| Compound | Space group | Case | Theory | Remark | Result | experimental value |
|---|---|---|---|---|---|---|
| alpha-AlLiO2 | - | - | PBE | - | volume 8 Å^3/atom | AlLiO2 (P41212): volume 10.52 Å³/atom (diffraction) |
| Fe3Mn | Pm-3m | neutral C interstitial (C_{i}), supercell of 32 atoms | PBEsol | - | N(E) within ~0.4 eV of E_F 1.456 states/eV per atom; largest atomic spin magnetic moment 0.003 Bohr magnetons; spin polarisation near the Fermi level -0.03 % | - |
| (11-20) ZrSiC2 surface | P6_3mc | film thickness 6.6 Å | PBE | - | average nearest-neighbor distance 1.926 Å; vertical distance between the film's topmost and bottommost nuclei 5.266 Å; shortest interatomic distance 1.798 Å | - |
| ZrSeS2 | Pm | nanosheet, 1 ML | r²SCAN+D3(BJ) | doubtful | E_vac − E_VBM 6.0 eV | - |
| ordered Hf0.5Ti0.5Te2 | - | nanosheet | AM05 | - | N(E) within ~0.4 eV of E_F 0.368 states/eV per atom | - |
| (010) W3TaSi8 surface | Cmmm | film thickness 7.9 Å | LDA | doubtful: it includes the strain energy of another functional's geometry | surface energy 2.7 J m-2 | - |
| hexagonal close-packed Al | - | neutral interstitial Al (Al_{i}), 48-atom supercell, referenced to the pure elements | PBEsol | - | E_form 2.7 eV | - |
| GeSi5 | Imm2 | - | r²SCAN0 | - | calculated largest E_g near the Fermi energy 1.991 eV; calculated energy gap between occupied and unoccupied states 1.991 eV | - |
| beta-InSe | - | - | PBE+D3(BJ) | - | unit cell dimension a 4.033 Å; c-axis length 16.76 Å | a = 4.005, c = 16.64 Å |
| ordered GeS0.5Se0.25Te0.25 | Pm | - | rev-vdW-DF2 | - | enthalpy of formation -0.3 eV atom⁻¹ | - |
| Cu2CaO2 | I41/amd | N substituting for O, 12.5% N | r²SCAN | - | M_tot per cell 1 Bohr magnetons; largest atomic spin magnetic moment 0.176 Bohr magnetons | - |
| ordered Ga0.625Al0.375As | P3m1 | neutral Ga vacancy (V_{Ga}) (site 3 of 5), 48-atom supercell, referenced to the pure elements | r²SCAN | doubtful: it includes the strain energy of another functional's geometry | E_form 4.2 eV | - |